First-principles data

Formula	Symmetry	System	Functional	Remark	Average volume per atom [A^3/atom]	experiment
La3Y2LuSb3Bi3	Cm	-	DFT (PBEsol)	-	32	-
SrIrZn2	R3m	-1.5% biaxial strain in the (0001) plane	DFT (r2SCAN)	-	22	-
Nb3Zn2In	P4/mmm	-	DFT (r2SCAN)	-	17	-
Ni2Ir	P-6m2	-	DFT (r2SCAN)	doubtful	12	-
CaZrSb2	R3m	-	DFT (r2SCAN)	-	29	-
BeCd3Se2Te2	Fmm2	-	MACE-MPA-0 (machine-learned potential)	-	29	-
NaBiTi2O6 (BNT)	Pmm2	-	SevenNet-l3i5 (machine-learned potential)	-	13	-
FeSi-type RuSi	P213	+0.75% biaxial strain in the (001) plane	hybrid DFT (HSE06)	-	13	-
Sb2S3 (diantimony trisulfide)	P2_1/c	+1.6% biaxial strain in the (010) plane	r2SCAN+D3(BJ)	-	27	unstrained Sb2S3 (Pnma): volume = 24.16 Å³/atom (diffraction)
CaCd2O3	P-3m1	-	DFT (PBEsol)	-	13	-
V2CGe	R3m	-	SG4	-	11	-
LaPtSi	I4_1md	-1% biaxial strain in the (001) plane	vdW-DF-cx	-	22	-
Pt2CuAl2	P3m1	-	EAM (force field)	-	15	-
Zn3Sb6Se2S	Cm	-	r2SCAN+D3(BJ)	-	28	-
Zn2Si	Fm-3m	-	PET-MAD-S 1.6 (machine-learned potential)	-	17	-
MgCu2GeSe4	I-42m	-1.5% uniaxial strain along [001]	PET-OMat-S (machine-learned potential)	-	23	-
TiSe3	P21/m	-	HSE06+D3(BJ)	-	20	-
AgPS	Pnma	at 4.5 GPa	hybrid DFT (HSE06)	-	20	-
K2Li2SnTe4	Fmm2	+2.4% biaxial strain in the (001) plane	DFT (PBEsol)	-	32	-
Mg2STe	I-42d	-	PET-MAD-S 1.6 (machine-learned potential)	-	28	-
Mn3FeAg2Al6	I4mm	-	PET-OMat-S (machine-learned potential)	-	14	-
MgTe (magnesium telluride)	F-43m	-	OFR2	-	33	MgTe (P63mc): volume = 32.42 Å³/atom (diffraction)
CdPdAu6	I4/mmm	-	DFT (r2SCAN)	-	17	-
Ta2MoCu6Al3	Cmmm	-	HSEsol+SOC	-	13	-
Sr4SbAs	P4/mmm	-	DFT-LDA	-	35	-
YPtP	P-6m2	-	hybrid DFT (HSE06)	-	19	-
TaAgPtPd	I-4m2	-	HISS	-	16	-
ScSnTe	P4/nmm	+0.5% biaxial strain in the (001) plane	TM	-	25	-
CsLiHfF6	P312	-	DFT (r2SCAN)	-	19	-
HfZr5Al3N3	Cm	-	HSEsol	-	16	-
CaPtCuGe2	I-4m2	-	MS-PBEl	-	18	-
Ba3MgO4	R-3c	-	MACE-MPA-0 (machine-learned potential)	-	20	-